formula, symmetry, case, method, result, experiment
BiAsF6, #146, -, vdW-DF-cx, formation energy per atom -2.22 eV atom⁻¹, -
Ca3AsCl3, Pm-3m, -, DFT-HSE06, calculated VBM–CBM gap 2.73 eV, -
ZrSn2S6, C2/m, -, derived from perturbation theory for the dielectric response (r²SCAN), highest principal index of refraction 2.93; largest principal value of Z*(Zr) 7.39 e, -
SrCo2GeSi, #107, -, DFT-PBEsol, theoretical density 6.20 g cm⁻³; electronic density of states at the Fermi level N(EF) 0.38 per eV per atom, -
CsHgP, #63, -, r²SCAN+rVV10, calculated minimum direct band gap 1.16 eV, -
HfBe2, #194, -, DFT-r2SCAN, formation energy per atom -0.20 eV atom⁻¹, -
rhombohedral Bi2Te3, R-3m, -, DFT-HSE06, calculated VBM–CBM gap 0.75 eV, "band gap = 0.13 eV (rhombohedral tetradymite, earlier experiments)"
RbIO3, Cc, start: r²SCAN, GW (G₀W₀@r²SCAN), calculated VBM–CBM gap 5.88 eV, RbIO3 (R3m): band gap = 4.0 eV (powder)